Calculated properties

According to evGW0@r²SCAN, orthorhombic Bi2Se3 (No. 62) (biaxially strained by -1.5% in the (001) plane) has a calculated lowest direct bandgap of 1.512 eV. Experimentally, unstrained Bi2Se3 (tetradymite, R-3m) has a band gap of 0.27 eV (298 K).
At the HSE06+D3(BJ) level, GaBrF (No. 2) shows a calculated lowest direct bandgap of 3.740 eV.
At the r²SCAN+rVV10 level, Sc2Si4O11 (P-1) (+1.6% uniaxial strain along [100], other dimensions held) shows a calculated lowest direct bandgap of 4.738 eV.
At the optB88-vdW level, BaCu2O2 (No. 141) (in the SrCu2O2 lattice) shows a calculated lowest direct bandgap of 1.413 eV.
At the LDA (VWN) level, Ge3Cl4Br2 (P-3m1) (on the lattice of Sn3Cl4Br2) shows a calculated lowest direct bandgap of 2.303 eV.
According to HSE06, SrLaCuS3 (No. 63) (-1.6% strain applied along the [010] axis) has a calculated lowest direct bandgap of 2.605 eV. In experiments on unstrained SrLaCuS3 (alloy, Pnma), the band gap is 1.86 eV (diffuse reflectance).
At the HSE06 level, AgAlS2 (No. 156) (-1% strain applied along the [11-20] axis) shows a calculated lowest direct bandgap of 2.924 eV, an E_strained − E_unstrained of 0.635 meV per atom and a longitudinal stress in uniaxial tension (+) or compression (−) of -1.121 GPa. In experiments on unstrained AgAlS2 (chalcopyrite, I-42d), the band gap is 3.13 eV.
According to DD-RSH-CAM, CaTiAs2O8 (P-3) has a calculated lowest direct bandgap of 5.435 eV and a median of the optical transition energies of 11.18 eV.
At the HSE06+D3(BJ) level, C2H9N11O8 (No. 15) (under an applied pressure of 0.5 GPa) shows a calculated lowest direct bandgap of 4.700 eV and a hole effective mass m_h* harmonically averaged over directions of 6.313 mₑ.
According to HSE06, NaCdF3 (No. 221) has a calculated lowest direct bandgap of 6.471 eV and a median of the optical transition energies of 14.17 eV.
According to r²SCAN, Ag2CuPO4 (No. 1) (+0.8% strain applied along the [001] axis) has a calculated lowest direct bandgap of 1.203 eV.
According to DD-RSH-CAM, H-type La2Si2O7 (uniaxial [010] strain of +1.6%, laterally clamped) has a calculated lowest direct bandgap of 8.539 eV.
According to LDA, scheelite-type CaMoO4 (biaxially strained by +2% in the (001) plane, cell otherwise fixed) has a calculated lowest direct bandgap of 3.363 eV. In experiments on unstrained CaMoO4 (I41/a), the band gap is 4.76 eV (single crystal, optical absorption edge).
At the PBEsol level, Al7P5As2 (No. 119) shows a calculated lowest direct bandgap of 1.390 eV.
At the DD-RSH-CAM level, NaNbWO6 (No. 113) shows a calculated lowest direct bandgap of 4.959 eV.
At the HSE06 level, RbYSe2 (No. 166) shows a calculated lowest direct bandgap of 3.654 eV.
At the r²SCAN+rVV10 level, Ba2PbZr3O9 (No. 5) (biaxially strained by +3.6% in the (100) plane) shows a calculated lowest direct bandgap of 4.028 eV.
At the DD-r²SCANH level, C5H7N11O6 (No. 2) shows a calculated lowest direct bandgap of 4.411 eV.
At the HSE06 level, PtS2 (No. 186) shows a calculated lowest direct bandgap of 1.927 eV and a hole effective mass m_h* harmonically averaged over directions of 1.348 mₑ.
At the MN12-SX level, Na2PdBr6 (R-3) (on the lattice of Na2PdCl6) shows a calculated lowest direct bandgap of 1.962 eV.
At the HSE06 level, Rb2LiRhF6 (No. 225) shows a calculated lowest direct bandgap of 4.439 eV and a median of the optical transition energies of 16.13 eV.
At the r²SCAN0 level, Ag2CdSiSe3Te (No. 8) shows a calculated lowest direct bandgap of 2.121 eV.
At the PBE0 level, C16H6N4O4 (No. 4) shows a calculated lowest direct bandgap of 2.792 eV.
At the PBEsol0 level, CBr3F (No. 62) shows a calculated lowest direct bandgap of 5.406 eV.
According to HSE06, SrTa4O11 (No. 182) (under an applied pressure of 16 GPa) has a calculated lowest direct bandgap of 5.498 eV.
At the optB88-vdW level, La4N2O3 (C2/m) (+2.4% biaxial strain in the (001) plane) shows a calculated lowest direct bandgap of 1.908 eV.
According to r²SCAN+D4, Cd2HgSe3 (No. 156) has a calculated lowest direct bandgap of 0.300 eV.
According to OFR2, SiCl2F3I (No. 64) (under an applied pressure of 0.5 GPa) has a calculated lowest direct bandgap of 2.537 eV.
At the HSE06 level, Ba6SnO8 (Fm-3m) shows a calculated lowest direct bandgap of 2.906 eV.
At the HSE12 level, Cs2NaLi2Br5 (P1) (+3% uniaxial strain along [100]) shows a calculated lowest direct bandgap of 5.758 eV.
At the PBEsol level, Ba2SrI6 (No. 189) (+1.6% strain applied along the [11-20] axis) shows a calculated lowest direct bandgap of 2.613 eV.
At the CAM-B3LYP level, GaB2As3 (No. 44) (in the GaB2P3 lattice) shows a calculated lowest direct bandgap of 4.150 eV.